DFT results

formula; symmetry; system; experimental value; theory; remark; calculated Eg (direct) [eV]
Ag3Cl2Br; P-6m2; -; -; PBEsol; -; 0.566
cubic titanium(IV) oxide; Fm-3m, No. 225; -; TiO2 (anatase, I41/amd): smallest direct gap = 3.5 eV; r2SCAN; -; 2.163
cubic strontium difluoride; -; -2.25% biaxial strain in the (001) plane, other dimensions held; -; GW (G0W0 from PBE); -; 10.57
CdZn5O6; Pmm2, No. 25; +2.4% biaxial strain in the (001) plane, other dimensions held; -; PBE; -; 0.295
hexagonal LiO; P63/mmc; -0.8% uniaxial strain along [11-20]; unstrained LiO (P63/mmc): optical gap = 3.0 eV (powder, 295 K, UV/Vis diffuse reflectance); HSE06@PBE; -; 4.217
Ca2AuAs; Fm-3m, No. 225; +3% biaxial strain in the (110) plane; -; r2SCAN; -; 0.344
cubic perovskite barium metatitanate; -; -1.6% uniaxial strain along [110]; unstrained BaTiO3 (Pm-3m): band gap = 3.41 eV (thermal gap from high-temperature equilibrium conductivity (above 600 C), conductivity minimum vs PO2); GW (G0W0 from PBE); -; 3.078
Al4Te2SeS; P3m1, No. 156; -; -; HSE06@PBE; -; 1.957
t-tellurium; -; -; band gap = 0.32 eV (300 K, direct); LAK; doubtful: it relaxed to a cell whose proportions differ from the given one's by over 8%; 1.118
Cs2PbO3; Cmcm, No. 63; +3% biaxial strain in the (001) plane; -; GLLB-SC; -; 3.326
potassium zinc trifluoride fluoroperovskite; -; -0.8% uniaxial strain along [001]; -; HSE06; -; 7.403
tetragonal potassium chlorostannate; -; -3% uniaxial strain along [001]; -; PBE0@PBE; -; 4.707
AlTaO4 (aluminum orthotantalate); Cmc2_1, No. 36; -; -; LDA; -; 3.270
YScO3 (yttrium orthoscandate); R-3c, No. 167; -; -; PBE0; -; 6.154
ZrO2 (zirconium(IV) oxide); P4_2/nmc, No. 137; -2.4% biaxial strain in the (110) plane; ZrO2 (tetragonal, P42/nmc): smallest direct gap = 5.87 eV (film, nanostructure, 5 nm layers in Al2O3 nanolaminate, Al2O3 absorption subtracted, optical transmission and reflection); GW (G0W0 from PBE); -; 5.400
Ga5AlN6; P31m, No. 157; +4.5% biaxial strain in the (0001) plane; -; WC; -; 1.648